KGdSeTe [R3m]
functional: PBE
cell parameter a: 4.395 Å
lattice constant c: 23.95 Å
density ρ: 5.011 g cm⁻³
mean nearest-neighbour distance: 3.101 Å
distance from gadolinium to the closest atom in its first coordination shell: 2.947 Å
largest Gd–ligand distance in the first coordination shell: 3.121 Å

MnFe2 [C2/m], -2.4% uniaxial strain along [001]
functional: PBEsol
cell parameter a: 7.712 Å
lattice constant b: 3.499 Å
lattice constant c: 2.403 Å
density ρ: 8.916 g cm⁻³
mean nearest-neighbour distance: 2.402 Å
distance from manganese to the closest atom in its first coordination shell: 2.403 Å

Pd3P [Pnma], -0.8% uniaxial strain along [010]
functional: r2SCAN
cell parameter a: 6.044 Å
lattice constant b: 7.423 Å
lattice constant c: 5.230 Å
density ρ: 9.915 g cm⁻³
mean nearest-neighbour distance: 2.325 Å
distance from palladium to the closest atom in its first coordination shell: 2.313 Å
experiment: Pd3P (Pnma): a = 5.971, b = 7.445, c = 5.166 Å (diffraction, on the paper's own axes); unstrained Pd3P (Pnma): density = 10.275 g/cm³ (x-ray)

ZrMoN2 [P-3m1, No. 164], -3% biaxial strain in the (0001) plane
functional: PBE
cell parameter a: 2.881 Å
lattice constant c: 5.935 Å
density ρ: 8.375 g cm⁻³
mean nearest-neighbour distance: 2.200 Å
distance from zirconium to the closest atom in its first coordination shell: 2.290 Å
largest Zr–ligand distance in the first coordination shell: 2.290 Å

InTe, sheet
functional: PBE
cell parameter a: 4.380 Å
mean nearest-neighbour distance: 2.855 Å
z_max − z_min of the atomic positions: 5.600 Å
distance from indium to the closest atom in its first coordination shell: 2.825 Å
largest In–ligand distance in the first coordination shell: 2.884 Å

AgCuCl2 [R3m, No. 160], at 6 GPa
functional: PBE
cell parameter a: 3.571 Å
lattice constant c: 21.64 Å
density ρ: 5.051 g cm⁻³
mean nearest-neighbour distance: 2.274 Å
distance from silver to the closest atom in its first coordination shell: 2.425 Å
largest Ag–ligand distance in the first coordination shell: 2.591 Å

Li2Co6Pd2In3 [P6_3/mmc, No. 194]
functional: PBE
cell parameter a: 4.836 Å
lattice constant c: 19.20 Å

KBe2BO3F2 [R-3c], -1.2% uniaxial strain along [0001]
functional: PBEsol
cell parameter a: 4.434 Å
lattice constant c: 37.20 Å
density ρ: 2.421 g cm⁻³
mean nearest-neighbour distance: 1.595 Å
distance from fluorine to the closest atom in its first coordination shell: 1.529 Å
largest F–ligand distance in the first coordination shell: 1.529 Å
experiment: unstrained KBe2BO3F2 (R-3c): a = 4.422, c = 37.524 Å (298 K, diffraction); unstrained KBe2BO3F2 (R32): density = 2.41 g/cm³ (single crystal)

La2ScAl3O9 [Cmmm, No. 65], at 4 GPa
functional: PBE
cell parameter a: 5.301 Å
lattice constant b: 15.83 Å
lattice constant c: 3.744 Å
density ρ: 5.787 g cm⁻³
mean nearest-neighbour distance: 2.007 Å
distance from scandium to the closest atom in its first coordination shell: 2.517 Å

Co3Pd5Ni2 [P3m1, No. 156], -1.5% uniaxial strain along [11-20]
functional: PBE
cell parameter a: 2.689 Å
lattice constant c: 21.44 Å
density ρ: 10.33 g cm⁻³
mean nearest-neighbour distance: 2.552 Å
distance from palladium to the closest atom in its first coordination shell: 2.603 Å
largest Pd–ligand distance in the first coordination shell: 2.861 Å

Ga3AlSb4 [Cm, No. 8], -1.2% biaxial strain in the (001) plane
functional: PBEsol
cell parameter a: 14.20 Å
lattice constant b: 4.283 Å
lattice constant c: 7.558 Å
density ρ: 5.300 g cm⁻³
mean nearest-neighbour distance: 2.633 Å
distance from antimony to the closest atom in its first coordination shell: 2.629 Å

TaNbCN [Pmm2, No. 25], +2% uniaxial strain along [010]
functional: r2SCAN
cell parameter a: 2.859 Å
lattice constant b: 3.067 Å
lattice constant c: 5.150 Å
density ρ: 11.03 g cm⁻³
mean nearest-neighbour distance: 2.239 Å
distance from niobium to the closest atom in its first coordination shell: 2.235 Å

Cu3Ti-type Cu3Sn
functional: PBEsol
cell parameter a: 4.256 Å
lattice constant b: 5.437 Å
lattice constant c: 4.780 Å
density ρ: 9.288 g cm⁻³
mean nearest-neighbour distance: 2.595 Å
minimum nearest-neighbour distance for Sn: 2.693 Å
experiment: a = 4.32, b = 5.49, c = 4.74 Å (diffraction, on the paper's own axes), density = 8.9 g/cm³ (orthorhombic Cu3Ti type)

AgTlBi2O7 [I-4m2], at 2.5 GPa
functional: PBEsol
cell parameter a: 4.180 Å
lattice constant c: 18.20 Å
density ρ: 8.798 g cm⁻³
mean nearest-neighbour distance: 2.152 Å
average nearest-neighbor distance at the 8-coordinate Tl site: 2.631 Å

Co7Zn5C3 [Pmma, No. 51]
functional: PBE
cell parameter a: 10.11 Å
lattice constant b: 2.598 Å
lattice constant c: 11.97 Å

SnGeSi4N8 [Pm, No. 6], -1% biaxial strain in the (001) plane
functional: PBE
cell parameter a: 7.806 Å
lattice constant b: 3.007 Å
lattice constant c: 7.988 Å
density ρ: 4.205 g cm⁻³
mean nearest-neighbour distance: 1.767 Å
distance from germanium to the closest atom in its first coordination shell: 1.847 Å

MnFePtCo5 [Pmmm], -1.2% uniaxial strain along [001]
functional: PBEsol
cell parameter a: 3.547 Å
lattice constant b: 5.065 Å
lattice constant c: 5.006 Å
density ρ: 11.09 g cm⁻³
mean nearest-neighbour distance: 2.455 Å
distance from cobalt to the closest atom in its first coordination shell: 2.415 Å

8H-zinc sulfide [P6_3mc, No. 186]
functional: PBEsol
cell parameter a: 3.788 Å
lattice constant c: 24.77 Å
density ρ: 4.205 g cm⁻³
mean nearest-neighbour distance: 2.320 Å
experiment: a = 3.82, c = 24.96 Å (8H); ZnS (wurtzite, P63mc): density = 4 g/cm³ (specific gravity)

Sn2PtS3Se3 [Cm, No. 8], +1.6% biaxial strain in the (001) plane
functional: r2SCAN+rVV10
cell parameter a: 19.42 Å
lattice constant b: 3.762 Å
lattice constant c: 5.780 Å
density ρ: 6.021 g cm⁻³
mean nearest-neighbour distance: 2.535 Å
distance from selenium to the closest atom in its first coordination shell: 2.520 Å

Sc5InN6 [C2/m, No. 12], +2% biaxial strain in the (001) plane
functional: PBEsol
cell parameter a: 16.81 Å
lattice constant b: 3.251 Å
lattice constant c: 5.469 Å
density ρ: 5.012 g cm⁻³
mean nearest-neighbour distance: 2.213 Å
distance from scandium to the closest atom in its first coordination shell: 2.180 Å

Sr2HfTiO6 [P4/mmm, No. 123], at 9 GPa
functional: PBEsol
cell parameter a: 5.556 Å
lattice constant c: 3.958 Å
density ρ: 6.764 g cm⁻³
mean nearest-neighbour distance: 2.105 Å
distance from oxygen to the closest atom in its first coordination shell: 1.911 Å
largest O–ligand distance in the first coordination shell: 2.018 Å

FeB-type hafnium monosilicide [Pnma, No. 62], -1% uniaxial strain along [100]
functional: r2SCAN
cell parameter a: 6.793 Å
lattice constant b: 3.786 Å
lattice constant c: 5.229 Å
density ρ: 10.20 g cm⁻³
mean nearest-neighbour distance: 2.575 Å
distance from hafnium to the closest atom in its first coordination shell: 2.695 Å
experiment: HfSi (Pnma): a = 6.889, b = 3.772, c = 5.223 Å (diffraction, on the paper's own axes); unstrained HfSi (Pnma): density = 10.28 g/cm³ (X-ray)

HfV2TiSi8 [Cm, No. 8], +0.5% biaxial strain in the (001) plane
functional: r2SCAN
cell parameter a: 13.63 Å
lattice constant b: 3.524 Å
lattice constant c: 7.070 Å
density ρ: 5.407 g cm⁻³
mean nearest-neighbour distance: 2.474 Å
distance from silicon to the closest atom in its first coordination shell: 2.364 Å

phosphorus (P) [Cmce, No. 64], +1% biaxial strain in the (010) plane
functional: PBE+D3(BJ)
cell parameter a: 3.361 Å
lattice constant b: 10.18 Å
lattice constant c: 4.201 Å
density ρ: 2.863 g cm⁻³
mean nearest-neighbour distance: 2.242 Å
distance from phosphorus to the closest atom in its first coordination shell: 2.242 Å
experiment: P (Cmce): a = 3.316, b = 10.484, c = 4.379 Å (293 K, diffraction, on the paper's own axes); unstrained P (black, orthorhombic, Cmce): density = 2.7 g/cm³